Calculated properties

GGA-PBEsol predicts that the (010) surface of SnGeSeTe (space group Cm) (8.4 Å film) has a calculated energy band gap of 0.48 eV.
PBE+D3(BJ) gives the (100) face of Al5NP4 (space group No. 44) (3.7 Å slab) a calculated energy band gap of 2.16 eV.
HSE06@PBE gives ordered Ga0.2Al0.8P (space group No. 82) a calculated energy band gap of 2.31 eV.
PBE0@PBE gives the (100) face of InGaAlN3 (space group No. 4) (9.8 Å slab) a calculated energy band gap of 3.20 eV.
LDA gives Sn2GeSe6 (space group C2/m) a calculated energy band gap of 0.00 eV.
HSE06@PBE predicts that the (10-10) face of wurtzite MgS (10.5 Å slab) has a calculated energy band gap of 4.29 eV.
HSE06@PBE predicts that the (100) face of NbNO (space group No. 109) (7.8 Å slab) has a calculated energy band gap of 2.91 eV. In the lab, NbNO (P21/c) shows a band gap of 2.3 eV (film, 40 nm, (100) face, absorption edge from transmittance and reflectance).
PBEsol+D3 predicts that an atomically thin sheet of BiSbSeTe2 (space group No. 160) (2 layers thick) has a calculated energy band gap of 0.40 eV.
LDA predicts that ordered In0.5Ga0.5Te (space group No. 186) (remark: doubtful: the gap is so narrow that the bands may be crossed or inverted) has a calculated energy band gap of 0.11 eV.
HSE06@PBE predicts that Mg2Cd6Se4Te3S (space group No. 8) has a calculated energy band gap of 1.55 eV.
HSE06@PBE predicts that the (001) face of HfO2 (space group No. 61) (10.1 Å slab) has a calculated energy band gap of 5.00 eV. As measured, bulk HfO2 (amorphous) has a band gap of 5.7 eV (electron energy loss spectroscopy).
r²SCAN predicts that hexagonal CdTe has a calculated energy band gap of 1.11 eV. As measured, CdTe (P63mc) has a band gap of 1.47 eV (film, UV-Vis absorption).